r2SCAN meta-GGA run on Zn5Cu4 (space group #139) finished: modulus of rigidity = 32.1 GPa, E-modulus = 88.9 GPa, Poisson ratio (ν) = 0.38, ρ = 8.50 g cm⁻³, bulk modulus = 128 GPa, universal anisotropy factor AU = 27
r²SCAN+rVV10 run on Ge3AsP2 (space group #12) finished: modulus of rigidity = 25.7 GPa, E-modulus = 61.6 GPa, Poisson ratio (ν) = 0.20, ρ = 4.42 g cm⁻³, bulk modulus = 20.4 GPa, universal anisotropy factor AU = 4.9
r2SCAN meta-GGA run on MnV3Ta2 (space group #166) finished: modulus of rigidity = 99.7 GPa, E-modulus = 261 GPa, Poisson ratio (ν) = 0.31, ρ = 10.9 g cm⁻³, bulk modulus = 228 GPa, universal anisotropy factor AU = 0.07
r²SCAN+rVV10 run on La2TeS2 (space group #164) finished: modulus of rigidity = 25.2 GPa, E-modulus = 66.2 GPa, Poisson ratio (ν) = 0.31, ρ = 5.18 g cm⁻³, bulk modulus = 58.7 GPa, universal anisotropy factor AU = 0.52
r²SCAN+U run on WMnSr2O6 (space group #12) finished: modulus of rigidity = 53.4 GPa, E-modulus = 142 GPa, Poisson ratio (ν) = 0.33, ρ = 6.53 g cm⁻³, bulk modulus = 139 GPa, universal anisotropy factor AU = 0.60 [experiment: WMnSr2O6 (cubic, (NH4)3FeF6 type, Fm-3m): density 6.59 g/cm³ (calculated from lattice constant)]
r2SCAN meta-GGA run on In2Co2Y2C (space group #12) finished: modulus of rigidity = 31.7 GPa, E-modulus = 84.5 GPa, Poisson ratio (ν) = 0.33, ρ = 6.72 g cm⁻³, bulk modulus = 83.4 GPa, universal anisotropy factor AU = 3.3
r²SCAN+rVV10 run on C12H8CoN8 (space group #2) finished: modulus of rigidity = 6.8 GPa, E-modulus = 18.0 GPa, Poisson ratio (ν) = 0.32, ρ = 1.83 g cm⁻³, bulk modulus = 15.5 GPa, universal anisotropy factor AU = 2.6
r2SCAN meta-GGA run on AlPd6Fe (space group #65) finished: modulus of rigidity = 57.2 GPa, E-modulus = 155 GPa, Poisson ratio (ν) = 0.35, ρ = 10.3 g cm⁻³, bulk modulus = 175 GPa, universal anisotropy factor AU = 1.1
r2SCAN meta-GGA run on Ga12Bi2Sr6O27 (space group #146) finished: modulus of rigidity = 39.3 GPa, E-modulus = 102 GPa, Poisson ratio (ν) = 0.29, ρ = 5.33 g cm⁻³, bulk modulus = 82.2 GPa, universal anisotropy factor AU = 0.08
r2SCAN meta-GGA run on Ta2LaO6 (space group #12) finished: modulus of rigidity = 64.7 GPa, E-modulus = 168 GPa, Poisson ratio (ν) = 0.30, ρ = 7.74 g cm⁻³, bulk modulus = 131 GPa, universal anisotropy factor AU = 2.4
r²SCAN+rVV10 run on MoTe2 (molybdenum(IV) telluride) (space group #186) finished: modulus of rigidity = 21.2 GPa, E-modulus = 53.5 GPa, Poisson ratio (ν) = 0.26, ρ = 7.45 g cm⁻³, bulk modulus = 29.9 GPa, universal anisotropy factor AU = 4.7 [experiment: MoTe2 (2H (α), P63/mmc): density 7.8 g/cm³; MoTe2 (P63/mmc): bulk modulus 39.41 GPa (powder, synchrotron X-ray diffraction in a diamond anvil cell)]
r2SCAN meta-GGA run on MgGeB2O6 (space group #15) finished: modulus of rigidity = 118 GPa, E-modulus = 295 GPa, Poisson ratio (ν) = 0.25, ρ = 4.09 g cm⁻³, bulk modulus = 192 GPa, universal anisotropy factor AU = 0.39